When CrAu5 (Pm) is calculated with HSE06, the computed bandgap energy is 0.00 eV.
When orthorhombic Ag2BaSiS3Se (Cmm2, No. 35) is calculated with mBEEF, the computed bandgap energy is 1.37 eV.
We ran PBEsol+U on an ultrathin sheet of AmOBr and found that its computed bandgap energy is 1.78 eV.
When rhombohedral COSe (R3m, No. 160) (with the lattice vectors of COS) is calculated with HSE06+D3, the computed bandgap energy is 5.07 eV.
We ran PBEsol+DMFT on RbMnSb (P4/nmm) (on the lattice of RbMnAs) (remark: doubtful: this method may have relaxed the cell to another structure than the given one) and found that its computed bandgap energy is 0.00 eV.
When rhombohedral Lu2CS (R-3m, No. 166) is calculated with r2SCAN, the computed bandgap energy is 0.00 eV.
When monoclinic MoPbBa2O6 (C2/m, No. 12) is calculated with LAK, the computed bandgap energy is 1.81 eV.
When monoclinic CH3F (P2_1/c, No. 14) is calculated with HSE06+D3(BJ), the computed bandgap energy is 8.90 eV.
We ran GW (G0W0@r²SCAN) on InSeCl7 (P1) and found that its computed bandgap energy is 5.31 eV.
We ran HISS on La4AsSe7 (P-4m2) (on the lattice of La4AsTe7) and found that its computed bandgap energy is 0.00 eV.
We ran sX-LDA on orthorhombic SeO (Ama2, No. 40) and found that its computed bandgap energy is 0.91 eV.
Measurements on In0.75Ga0.25P (P63mc) find a band gap of 1.6 eV (nanostructure, 10 K, photoluminescence assigned to band-to-band emission). We ran r2SCAN on tetragonal GaIn3P4 (I-42m, No. 121) (with the lattice vectors of In3GaAs4) and found that its computed bandgap energy is 0.59 eV.
When Ca2AlTaO6 (Fm-3m) (on the lattice of Sr2AlTaO6) is calculated with WC, the computed bandgap energy is 3.51 eV.
In the lab, BaSi2 (Pnma) shows a band gap of 1.3 eV (orthorhombic BaSi2 type, 300 K, indirect). When orthorhombic BaSi2 is calculated with HSE06, the computed bandgap energy is 1.26 eV.
We ran r2SCAN on orthorhombic CaSr2NP (Imma, No. 74) (with the lattice vectors of Sr2CaNAs) and found that its computed bandgap energy is 0.87 eV.
When Ag2Se3 (Fdd2) is calculated with HSE06, the computed bandgap energy is 0.52 eV.